SrCaPbTiO₆ [I4̄, No. 82], (001) biaxial strain, ε = -0.75% by GGA-PBEsol -> elastic strain energy 1.145 meV/atom, direction-averaged in-plane stress σ_ip (positive for tension) -1.937 GPa
ordered Si₀.₅Ge₀.₅ [P3m1, No. 156] by GGA-PBEsol -> single-crystal elastic constant C33 187.1 GPa, single-crystal elastic constant C44 42.88 GPa
InBN₂ [R3m, No. 160] by GGA-PBEsol -> theoretical minimum vertical band gap 0.844 eV
Mg4SnSiO8 [P3m1] by GGA-PBEsol -> theoretical minimum vertical band gap 2.928 eV
ZnPbSSe [R3m, No. 160] by PET-OMAD-S (machine-learned potential) -> single-crystal elastic constant C44 27.03 GPa, isotropic Poisson ratio (VRH) 0.365, longitudinal wave velocity of the polycrystalline aggregate 3.542 km s⁻¹, transverse sound velocity v_t of the polycrystalline aggregate 1.635 km s⁻¹, elastic Debye temperature θ_D 197.0 K
ZB indium phosphide, (001)-plane biaxial strain: +2.4%, cell clamped out of plane by Vashishta (force field) (remark: without LO-TO splitting) -> maximum zone-center phonon frequency (no LO-TO splitting) 285 cm^-1; vs experiment: unstrained InP (zincblende, F-43m): highest zone-centre phonon 308.2 cm⁻¹ (4.2 K, quoted from earlier work)
willemite-II silicon nitride, +3% uniaxial deformation along [001] by GGA-PBE -> theoretical energy band gap 3.98 eV; vs experiment: unstrained Si3N4 (amorphous): band gap 5.0 eV (stoichiometric)
Sn₃ZnO₄ [Pmm2, No. 25] by PBE+D3(BJ) (remark: without LO-TO splitting) -> maximum zone-center phonon frequency (no LO-TO splitting) 536 cm^-1